Cu2Ga2SeTe3 in C2 (-1.2% biaxial strain in the (001) plane) was studied in PBEsol, where its strain energy equals 2.162 meV/atom and its average in-plane stress (tensile positive) equals -1.149 GPa.
Ba2BiTaO6 in R-3 (at 20 GPa) was studied in HSE06, where its calculated energy gap equals 3.16 eV. Measurements on Ba2BiTaO6 (R-3) find a band gap of 3.2 eV (film, 40 nm, optical absorption).
InFeCl$_6$ in P-1 was studied in PBEsol, where its average volume per atom equals 22.4 Å³/atom.
Within LDA, CsScCdCl$_6$ in P312 (remark: doubtful) is found to have a reciprocal of the direction-averaged inverse hole effective mass of 5.142 mₑ.